Crystal  Symmetry  System  observed  Functional  Free-carrier plasma frequency ωp [eV]
BaC6F  P63/mmc  -  -  r2SCAN, from the optical spectrum  4.67
NaCl-type LuTe  -  -  -  r2SCAN, from the optical spectrum  6.14
Ba₃LaZr₂Ti₂N₈  Pm, no. 6  -  -  r2SCAN+rVV10, from the optical spectrum  1.57
Sr2CuAlO5  Ima2  wavelength: 555, thickness: 200  -  r2SCAN, from the optical spectrum  1.61
Ca2Al3  Cmcm  -  -  r2SCAN, from the optical spectrum  4.71
NaCl-type TbTe  -  -  -  r2SCAN+rVV10, from the optical spectrum  6.04
Ba₃LaSn₄O₁₂  Im3̄m, no. 229  -  -  r2SCAN, from the optical spectrum  3.01
Rb₁₁Ag₃O₅  R3m, no. 160  wavelength: 633, thickness: 10  -  r2SCAN, from the optical spectrum  2.40
Sc5O6  C2/m  -  -  r2SCAN, from the optical spectrum  4.60
Al₂WN₃  I4/mmm, no. 139  -  -  r2SCAN, from the optical spectrum  5.15
KMg₂SbP  P4/nmm, no. 129  -  -  r2SCAN, from the optical spectrum  4.62
InAl₂S₄  Fd3̄m, no. 227  -  -  r2SCAN, from the optical spectrum  3.45
PdPt2Al6  P-3m1  -  -  r2SCAN, from the optical spectrum  7.56
ordered Sc₂Hf₀.₅Ti₀.₅N₃  C2/m, no. 12  -  -  r2SCAN, from the optical spectrum  5.10
Hf₃C₂Cl₂  R3̄m, no. 166  -  -  r2SCAN, from the optical spectrum  3.68
AlTi₄Si₂N₈  R3̄m, no. 166  -  -  r2SCAN, from the optical spectrum  3.41
Li₃CaSi₈  P3̄m1, no. 164  -  -  r2SCAN, from the optical spectrum  3.74
IrTe₂  P2/m, no. 10  -  IrTe2 (P-3m1): plasma energy = 4.84 eV (roughly, in the basal plane, at 300 K, by optical reflectance, on a single crystal)  r2SCAN, from the optical spectrum  1.92
Bi₅Ga₂O₅F₆  P4/mmm, no. 123  wavelength: 555, thickness: 200  -  r2SCAN, from the optical spectrum  2.57
Zr2Ir  I4/mcm  -  -  r2SCAN, from the optical spectrum  3.39
ZnAl₂Zr₇N₁₁  Cm, no. 8  wavelength: 555, thickness: 200  -  r2SCAN, from the optical spectrum  2.85
Sr₄NiIn  P1̄, no. 2  wavelength: 633, thickness: 10  -  r2SCAN, from the optical spectrum  1.09
Ru₂HfGa  Fm3̄m, no. 225  -  -  r2SCAN, from the optical spectrum  4.60
BaTaO₃  Pm3̄m, no. 221  -  -  r2SCAN, from the optical spectrum  4.87